LaScAlN3 in P3m1, #156, on the lattice of YScAlN3 / GGA-PBEsol / average DOS within approximately ±0.2 eV of the Fermi level 0.089 states/eV per atom
CaIn2 in P63/mmc, #194 / revTPSS / average DOS within approximately ±0.2 eV of the Fermi level 0.168 states/eV per atom
L10 iron platinum in P4/mmm, #123, -0.8% biaxial strain in the (001) plane / r²SCAN / average DOS within approximately ±0.2 eV of the Fermi level 0.592 states/eV per atom / average Fermi velocity 5.613 10⁵ m/s / spin polarization around the Fermi energy -51.40 % / highest spin magnetic moment among all atomic sites 3.218 μ_B / E(ε) − E(0) 1.922 meV atom⁻¹ / average in-plane stress (tensile positive) -2.898 GPa [measured: FePt (P4/mmm): ordered moment 2.8 μB (for Fe, by neutron diffraction, on a bulk sample)]
RhCo in P-6m2, #187 / WC+SOC / average DOS within approximately ±0.2 eV of the Fermi level 1.223 states/eV per atom / average Fermi velocity 2.983 10⁵ m/s / highest spin magnetic moment among all atomic sites 1.913 μ_B
HfTaNb2C4 in C2/m, #12, -1% biaxial strain in the (001) plane / GGA-PBE / average DOS within approximately ±0.2 eV of the Fermi level 0.309 states/eV per atom
Al2NP in P-4m2, #115, +0.8% biaxial strain in the (110) plane / GGA-PBE (remark: doubtful) / average DOS within approximately ±0.2 eV of the Fermi level 0.084 states/eV per atom
NiCuAl in I4mm, #107, +2% biaxial strain in the (100) plane / GGA-PBEsol / average DOS within approximately ±0.2 eV of the Fermi level 0.454 states/eV per atom / average Fermi velocity 6.235 10⁵ m/s / E(ε) − E(0) 1.026 meV atom⁻¹
SnMoTe4 in P-3m1, #164 / LDA / average DOS within approximately ±0.2 eV of the Fermi level 0.797 states/eV per atom
L12 LuAl3 in Pm-3m / LDA / average DOS within approximately ±0.2 eV of the Fermi level 0.314 states/eV per atom
TiVGe4 in F222, #22, -2.4% biaxial strain in the (001) plane, other dimensions held / LDA / average DOS within approximately ±0.2 eV of the Fermi level 0.356 states/eV per atom / average in-plane stress (tensile positive) -8.093 GPa
PtSeTe in P3m1, #156 / r²SCAN / average DOS within approximately ±0.2 eV of the Fermi level 0.300 states/eV per atom
TiMoS5 in Pm, on the lattice of HfMoS5 / GGA-PBEsol (remark: doubtful) / average DOS within approximately ±0.2 eV of the Fermi level 0.402 states/eV per atom
BaSi2 in P6/mmm, at 1.5 GPa / GGA-PBE / average DOS within approximately ±0.2 eV of the Fermi level 0.592 states/eV per atom
WZrS2Te2 in P-6m2 / GGA-PBE / average DOS within approximately ±0.2 eV of the Fermi level 0.491 states/eV per atom
hafnium mononitride in Fm-3m, #225, on the lattice of NbN / optB88-vdW / average DOS within approximately ±0.2 eV of the Fermi level 0.291 states/eV per atom / average Fermi velocity 11.21 10⁵ m/s
L12 Ni3Ge, at 4 GPa / SCAN (remark: doubtful) / average DOS within approximately ±0.2 eV of the Fermi level 0.485 states/eV per atom
Hf4TaC5 in I4/mmm, #139 / MS2 / average DOS within approximately ±0.2 eV of the Fermi level 0.180 states/eV per atom
nickel in I4/mmm, #139, at 2 GPa / LDA (remark: doubtful) / average DOS within approximately ±0.2 eV of the Fermi level 1.415 states/eV per atom / spin polarization around the Fermi energy -61.40 %
WAlN2 in P3m1, #156, +2.4% biaxial strain in the (0001) plane / PW91 / average DOS within approximately ±0.2 eV of the Fermi level 0.711 states/eV per atom / average Fermi velocity 2.309 10⁵ m/s
TaNb2CO2 in Cm, #8, +1% uniaxial strain along [010] / PW91 / average DOS within approximately ±0.2 eV of the Fermi level 0.518 states/eV per atom
TiVO4 in Cmmm / GGA-PBE / average DOS within approximately ±0.2 eV of the Fermi level 0.460 states/eV per atom / spin polarization around the Fermi energy 99.82 % / highest spin magnetic moment among all atomic sites 1.062 μ_B
CsCl-type RhMg / r²SCAN / average DOS within approximately ±0.2 eV of the Fermi level 0.517 states/eV per atom / average Fermi velocity 7.100 10⁵ m/s
MoReS4, sheet, on the lattice of MoReSe4 / PW91 / average DOS within approximately ±0.2 eV of the Fermi level 0.458 states/eV per atom
NbTi in Pm-3m / SCAN / average DOS within approximately ±0.2 eV of the Fermi level 1.959 states/eV per atom / average Fermi velocity 3.902 10⁵ m/s
Li2PdIn in F-43m, #216 / GGA-PBEsol / average DOS within approximately ±0.2 eV of the Fermi level 0.370 states/eV per atom / average Fermi velocity 8.846 10⁵ m/s
TiSSe, two-dimensional (2D) nanosheet, on the lattice of MoSSe / GGA-PBEsol / average DOS within approximately ±0.2 eV of the Fermi level 0.320 states/eV per atom
AgNi2In in F-43m, #216 / WC / average DOS within approximately ±0.2 eV of the Fermi level 0.626 states/eV per atom / average Fermi velocity 5.514 10⁵ m/s
hcp iron / PW91 (remark: doubtful) / average DOS within approximately ±0.2 eV of the Fermi level 1.288 states/eV per atom / average Fermi velocity 3.547 10⁵ m/s
WReS3Se in P3m1 / GGA-PBE / average DOS within approximately ±0.2 eV of the Fermi level 0.519 states/eV per atom / spin polarization around the Fermi energy 10.28 % / highest spin magnetic moment among all atomic sites 0.301 μ_B
FePt2Mn in P4/mmm, #123 / GGA-PBEsol (remark: not the ground state) / average DOS within approximately ±0.2 eV of the Fermi level 1.185 states/eV per atom / average Fermi velocity 3.201 10⁵ m/s / spin polarization around the Fermi energy -14.41 % / highest spin magnetic moment among all atomic sites 3.168 μ_B
HfZrCN in R3m, #160, +1% biaxial strain in the (0001) plane / GGA-PBE / average DOS within approximately ±0.2 eV of the Fermi level 0.246 states/eV per atom / average Fermi velocity 8.284 10⁵ m/s / E(ε) − E(0) 3.981 meV atom⁻¹ / average in-plane stress (tensile positive) 5.082 GPa
HfZr2MoC2N2 in Cm, #8, +2.25% biaxial strain in the (001) plane, other dimensions held / r²SCAN / average DOS within approximately ±0.2 eV of the Fermi level 0.457 states/eV per atom / E(ε) − E(0) 19.99 meV atom⁻¹ / average in-plane stress (tensile positive) 10.84 GPa